Q: What does PET-OMat-S (machine-learned potential) give for GeSi4C5 in Cm?
A: The lowest optical phonon at the zone centre (negative if imaginary) is 205.1 cm⁻¹.

Q: What does DFT-r2SCAN give for stannite-type Cu₂CdGeTe₄ (+2% [001] uniaxial strain)?
A: The mean transverse strain is -0.716 %.

Task: estimate the DFT-PBEsol result for Ca3Ga3Si2TaO14 in P321 (remark: doubtful).
Answer: hole mass (harmonic mean over directions) 3.455 m_e

Q: What does EAM (force field) give for Co₄Ag in R3̄m?
A: The elastic constant C44 is 48.43 GPa, the Poisson's ratio (Hill average) is 0.348, the longitudinal speed of sound in a polycrystal is 4.994 km/s, the transverse speed of sound in a polycrystal is 2.409 km/s and the elastic Debye temperature is 347.4 K.

Task: estimate the DFT-HSE06 result for CrInTe₄ in P2/m.
Answer: density of states within about 0.4 eV of the Fermi level 0.357 states/eV per atom and largest spin moment on one atom 3.164 μB

Q: What does MS0 give for MgIn in C2/m?
A: The volume is 23.1 Å³ per atom.
Experiment gives MgIn (P4/mmm) a volume of 23.03 Å³/atom (diffraction).

Q: What does DFT-PBEsol give for CsGaTe2 in Ama2?
A: The hole mass (harmonic mean over directions) is 0.570 m_e.

Task: estimate the r2SCANh result for strontium metatantalate in P3̄1m (+1.2% equibiaxial strain in (101̄0)).
Answer: calculated band gap 5.80 eV
In the lab, unstrained SrTa2O6 (Pnma) shows a band gap of 4.4 eV (powder, diffuse-reflection absorption spectroscopy).

Task: estimate the DFT-r2SCAN result for Hf₂Zr₃N₄ in P3̄m1 (-1.5% equibiaxial strain in (0001)) (remark: doubtful).
Answer: energy relative to the unstrained cell 9.024 meV/atom

Q: What does DFT-HSE06 give for HfZrMoTiO8 in P222 (+0.8% uniaxial strain along [010])?
A: The calculated band gap is 1.96 eV.

Task: estimate the GAM result for Ir₈Ga in I4/mmm.
Answer: formation energy -0.06 eV per atom

Q: What does MGGAC give for SrCuSF in P4/nmm (-3.6% [001] uniaxial strain)?
A: The mean electron effective mass is 0.40 electron masses.

Q: What does M05-2X give for C13H17Br2N5O2Pt in P-1?
A: The calculated band gap is 5.99 eV.

Q: What does DFT-r2SCAN give for Pd₄In₃Sn₂Sb in P3m1?
A: The volume is 21.4 Å³ per atom.

Q: What does DFT-PBEsol give for Pb₃TaTi₂O₉ in P3̄m1?
A: The formation energy is -2.33 eV per atom.

Q: What does DFT-HSE06 give for ordered Sc₂Te₀.₇₅Se₂.₂₅ in C2?
A: The lattice constant a is 11.11 Å, the lattice constant b is 7.867 Å, the lattice constant c is 12.94 Å, the density is 4.705 g/cm³, the mean distance to the nearest neighbour is 2.709 Å and the β of the conventional cell is 114.9 °.